Computed values

Formula  Space group  System  Method  Remark  Result  lab value
B2 RuTi  Pm-3m  -  revPBE  -  DOS within ~0.2 eV of EF 0.255 states/eV per atom; average Fermi velocity 7.062 10⁵ m/s  -
tetragonal Cr2HfN3  I4/mmm  -  r2SCAN  -  DOS within ~0.2 eV of EF 0.215 states/eV per atom; spin polarisation in the vicinity of the Fermi level 10.08 %; largest single-site spin moment (m_max) 2.816 μB  -
Ba2CoNiTe4  P4mm  -  PBE  -  DOS within ~0.2 eV of EF 0.682 states/eV per atom; spin polarisation in the vicinity of the Fermi level -9.14 %; largest single-site spin moment (m_max) 0.440 μB  -
orthorhombic GaCu3Ni3Li  Amm2  -  PBEsol  -  DOS within ~0.2 eV of EF 0.540 states/eV per atom  -
CuSn4  Ccce  +3% biaxial strain in the (010) plane  PBEsol  doubtful  DOS within ~0.2 eV of EF 0.502 states/eV per atom  -
AlCu  R-3m  +1.6% biaxial strain in the (10-10) plane  PBE  -  DOS within ~0.2 eV of EF 0.330 states/eV per atom; strain energy 3.072 meV/atom; mean in-plane stress σ∥ (positive = tensile) 2.502 GPa  -
TiWTe4  -  atomically thin sheet  PBE  -  DOS within ~0.2 eV of EF 0.709 states/eV per atom  -
L10 PdFe  P4/mmm  -  BLYP  -  DOS within ~0.2 eV of EF 0.639 states/eV per atom; average Fermi velocity 4.728 10⁵ m/s; spin polarisation in the vicinity of the Fermi level -60.62 %; largest single-site spin moment (m_max) 2.925 μB  ordered moment = 3.01 μB (for Fe, extrapolated from room temperature to 0 K, by neutron diffraction)
cubic Au  Fm-3m  at 16 gigapascals  PBE+D3(BJ)  -  DOS within ~0.2 eV of EF 0.270 states/eV per atom; average Fermi velocity 13.80 10⁵ m/s  -
hexagonal WP  P6_3/mmc  -  WC  -  DOS within ~0.2 eV of EF 0.374 states/eV per atom; average Fermi velocity 6.868 10⁵ m/s  -
B20 AlPt  -  at 8 gigapascals  r2SCAN  doubtful  DOS within ~0.2 eV of EF 0.143 states/eV per atom  -
YTaSe4  P-6m2  on the lattice of InTaSe4  LDA  -  DOS within ~0.2 eV of EF 1.035 states/eV per atom  -